Computed values

crystal  space group  system  experiment  method  remark  result
tetragonal BaSrHf2O6  P4/mmm, No. 123  under uniaxial strain of +1% in the [110] direction  -  DFT (PBE)  doubtful: the cells may differ in a second way, such as a distortion that only some of them made, so their differences needn't come from the stated change  volume 14.6 Å³/atom
tetragonal HfZr2SiO8  I-4, No. 82  +1.5% shear deformation between [001] and [100]  -  MACE-MPA-0 (machine-learned potential)  -  energy relative to the unstrained cell -0.008 meV/atom; shear stress -0.005 GPa
L12 Ni3Pd  Pm-3m, No. 221  -  Ni0.75Pd0.25 (alloy, Fm-3m): saturation moment per atom 0.59 μB  r2SCAN+rVV10  -  magnetic moment 0.64 μB/atom
orthorhombic PbSrZr2O6  Cmmm, No. 65  -  -  DFT (PBEsol)  -  formation energy -2.98 eV/atom